Calculated properties

Compound; Symmetry; Case; Theory; Average volume per atom [Å³/atom]; experiment
TaVGe2; P21, no. 4; -; r²SCAN; 15.5; -
AlTa3N6; P-4m2, no. 115; -; r²SCAN; 11.4; -
NaLaAlMoO6; P4/nmm; -; HSE06; 11.3; -
Cu3GaO6; R3, no. 146; -; r²SCAN; 9.5; -
Sc2Rh5AlB2; P4/mmm, no. 123; -; r²SCAN; 14.0; -
NaPdZn; Cmcm; -; r²SCAN; 17.4; -
ZrCoPd2; P4/mmm, no. 123; -; r²SCAN; 15.1; -
Ba4CuInBi4; P-1, no. 2; -; r²SCAN; 38.5; -
Ga5Si; Pmma, no. 51; -; r²SCAN; 18.4; -
YbSiBr6; P-1, no. 2; -; r2SCAN+rVV10; 34.9; -
Cu3ScO3; P2/c; no spin; r²SCAN; 12.2; -
FePt2Cu; I4/mmm; -; r²SCAN; 13.7; -
Ag2OF; P21/c, no. 14; -; r²SCAN; 14.1; -
Sr3(AsO4)2; R-3m, no. 166; -; r²SCAN; 13.9; -
InGaSb4; Pm, no. 6; -; r2SCAN+rVV10; 31.1; -
BaZnTi2N4; P4/nmm, no. 129; -; r2SCAN+rVV10; 13.8; -
Mg4MnV3(PO4)4(OH)F3; P1, no. 1; -; r2SCAN+U; 12.2; -
SrCu3SbO5; Pmmm, no. 47; -; r²SCAN; 14.0; -
Y3TiO6; P1; -; r2SCAN+U; 13.5; -
Co4PtZn4; I4/mmm, no. 139; -; r²SCAN; 12.6; -
MoF3; Cmcm, no. 63; -; r2SCAN+U; 17.3; MoF3 (Pm-3m): volume = 14.81 Å³/atom (diffraction)
NiAs-type MgTe; P63/mmc; -; r²SCAN; 26.3; MgTe (P63mc): volume = 32.42 Å³/atom (diffraction)
SrInAlO4; C2/c, no. 15; -; r²SCAN; 14.3; -
In2SiTe5; C2221, no. 20; -; r2SCAN+rVV10; 34.9; -